HSE run on SnSe (space group P2₁/m, no. 11) finished: theoretical E_g^dir = 1.085 eV, hole conductivity effective mass (directional harmonic mean) = 0.133 m_0; vs lab value: SnSe (Pnma): smallest direct gap 1.3 eV (bulk); SnSe (orthorhombic Pnma (layered, black-phosphorus-like)): hole mass 0.2 m_e (Shubnikov-de Haas oscillations)
r²SCAN run on Mg₄SnSb (space group P4/mmm, no. 123) (remark: doubtful) finished: density of electronic states g(E) within roughly 0.4 eV on either side of the Fermi level = 0.374 states/eV per atom
r²SCAN run on TiCuSb (001) surface (space group I4/mmm, no. 139), 20.1 Å thin film finished: surface energy γ = 0.80 J m-2
GGA-PBEsol run on SrPt₂In₂ (space group C2/m, no. 12) (remark: without LO-TO splitting) finished: highest-frequency Γ mode without LO–TO splitting = 167 cm⁻¹
HSE run on Hg₃Zn₂Te₅ (100) surface (space group I-4m2, no. 119), 4.5 Å thin film finished: ionization potential (IP) = 5.50 eV
r²SCAN run on Sr₃Pt₄Zn₄ (space group Immm, no. 71), V_Zn⁰ (3-fold site), 33 atoms/cell finished: density of electronic states g(E) within roughly 0.4 eV on either side of the Fermi level = 0.322 states/eV per atom
HSE run on Ti3VO8 (space group Immm) finished: theoretical band gap = 2.35 eV
PET-MAD-S 1.6 (machine-learned potential) run on Zr4Mo3WSi4 (space group C2/m) finished: shear modulus (VRH average) = 74.45 GPa, isotropic Young's modulus in the Voigt–Reuss–Hill (VRH) scheme = 193.4 GPa, maximum phonon frequency at Γ (simulation cell) = 356.3 cm⁻¹, ΔE_mix vs. I4/mmm ZrMoSi and I4/mmm ZrWSi = 2.396 meV per atom, Voigt-Reuss-Hill Poisson ratio ν_VRH = 0.299, isotropic aggregate V_P = 5.818 km/s
HSE run on Sr2LaTe3 (space group P-3m1), (11-20) surface, 9.2 Å film finished: density of electronic states g(E) within roughly 0.2 eV on either side of the Fermi level = 0.282 states/eV per atom
optPBE-vdW run on TiAl₂Cl₈ (space group C2/c, no. 15), Ta_Ti, 1 of 4 replaced finished: total spin magnetic moment of the cell = 8.996 μ_B, highest spin moment of any atom = 1.917 μ_B
DFT-LDA run on LaAlGe₂ (space group Cmcm, no. 63) finished: density of electronic states g(E) within roughly 0.2 eV on either side of the Fermi level = 0.387 states/eV per atom
r²SCAN+D3(BJ)-ATM run on Si₆C₅Ge (space group C222, no. 21), P_C (site 3 of 3), 1 of 20 replaced (remark: doubtful: it includes the strain energy of another functional's geometry) finished: ΔE_sub = 0.83 eV